Calculated properties

ZnCd2HgSe4 in Cm, no. 8 by LDA+U => volume per atom 25.8 Å^3/atom
SrPtAs in Fdd2, no. 43 by DFT (PBEsol) => volume per atom 22.6 Å^3/atom
Sb4SSeTe4 in Cm, no. 8 by r2SCAN+D3(BJ) => volume per atom 30.2 Å^3/atom
YWB4 in P6/mmm, no. 191 by SCAN => volume per atom 10.0 Å^3/atom
Zn3Cd2HgTe6 in P3m1, no. 156 by r2SCAN meta-GGA => volume per atom 31.9 Å^3/atom
TaAu2 in P6_3/mmc, no. 194 by DFT (PBEsol) => volume per atom 17.2 Å^3/atom
LaPtCuGa in R3m, no. 160 by DFT (PBEsol) => volume per atom 19.8 Å^3/atom
NaN3 in P4/mmm, no. 123 by DFT-LDA => volume per atom 12.4 Å^3/atom
MgAg3 in I4/mmm, no. 139 by SG4 => volume per atom 17.0 Å^3/atom; vs observed: MgAg3 (Pm-3m): volume = 17.34 Å³/atom (diffraction)
La2Rh in Pnnm, no. 58 by r2SCAN meta-GGA => volume per atom 32.9 Å^3/atom
Al2S2IBr in Cm, no. 8 by rev-vdW-DF2 => volume per atom 28.4 Å^3/atom
NaCaCdInBr6 in R3, no. 146 by HSE06 hybrid DFT => volume per atom 32.6 Å^3/atom